First-principles data

Q: What does r²SCAN+D4 give for a neutral missing indium atom (V_{In}) in MgInGaO4 in Imma, No. 74 (periodic cell with 28 atoms)?
A: The calculated widest band gap in the vicinity of the Fermi level is 2.034 eV and the calculated occupied-unoccupied gap is 0.000 eV.

Task: estimate the optB86b-vdW result for a germanium-on-arsenic substitution (Ge_{As}) (site 4 of 4) in Al7P3As4 in P1, No. 1 (1 in every 8 substituted).
Answer: calculated widest band gap in the vicinity of the Fermi level 0.925 eV and calculated occupied-unoccupied gap 0.000 eV

Q: What does r2SCAN give for a neutral missing magnesium atom (V_{Mg}) in a sheet of Mg2SeI2 (periodic cell with 35 atoms)?
A: The calculated widest band gap in the vicinity of the Fermi level is 3.325 eV and the calculated occupied-unoccupied gap is 0.000 eV.

Q: What does r²SCAN+D3(BJ) give for a neutral missing sulfur atom (V_{S}) in a sheet of GaSF (periodic cell with 48 atoms)?
A: The calculated widest band gap in the vicinity of the Fermi level is 2.500 eV and the calculated occupied-unoccupied gap is 2.500 eV.

Task: estimate the HSE06 result for Zn8SSeTe6 in Pmm2, No. 25.
Answer: calculated widest band gap in the vicinity of the Fermi level 1.950 eV and calculated occupied-unoccupied gap 1.950 eV

Q: What does HSE06 give for B substituting for C in BaCN2 in R-3c (1 in 12)?
A: The calculated widest band gap in the vicinity of the Fermi level is 1.742 eV, the calculated occupied-unoccupied gap is 1.483 eV, the cell spin magnetic moment is 1 μ_B and the largest local magnetic moment (spin contribution) is 0.273 μ_B.

Task: estimate the HSEsol result for wurtz-stannite Cu2CdSiSe4.
Answer: calculated widest band gap in the vicinity of the Fermi level 1.601 eV and calculated occupied-unoccupied gap 1.601 eV

Q: What does HSE06@PBE give for ZnIn2S4 in P6_3mc, No. 186?
A: The calculated widest band gap in the vicinity of the Fermi level is 1.249 eV and the calculated occupied-unoccupied gap is 1.249 eV.
Experiment gives ZnIn2S4 (P63mc) a band gap of 2.4 eV (hexagonal, powder, UV-vis diffuse reflectance).

Q: What does HSE06 give for a calcium-on-zirconium substitution (Ca_{Zr}) in scheelite-type ZrGeO4 (1 in every 4 substituted)?
A: The calculated widest band gap in the vicinity of the Fermi level is 4.626 eV, the calculated occupied-unoccupied gap is 0.000 eV, the cell spin magnetic moment is 2 μ_B and the largest local magnetic moment (spin contribution) is 0.301 μ_B.

Task: estimate the r2SCAN result for a neutral missing cadmium atom (V_{Cd}) (site 2 of 4) in Cd4Zn3S6Se in R3m, No. 160 (periodic cell with 42 atoms) (remark: doubtful: the moment doesn't fit the electron count, so bands are partly filled on this k-mesh).
Answer: calculated widest band gap in the vicinity of the Fermi level 1.334 eV and calculated occupied-unoccupied gap 0.000 eV

Q: What does vdW-DF2 give for a lead-on-copper substitution (Pb_{Cu}) in KCuS in Pnma, No. 62 (1 in every 8 substituted)?
A: The calculated widest band gap in the vicinity of the Fermi level is 0.880 eV and the calculated occupied-unoccupied gap is 0.000 eV.

Q: What does HSE06 give for neutral hydrogen in an interstitial position (H_{i}) in AgIn4AlSe8 in P-42m, No. 111 (periodic cell with 28 atoms)?
A: The calculated widest band gap in the vicinity of the Fermi level is 1.165 eV and the calculated occupied-unoccupied gap is 0.000 eV.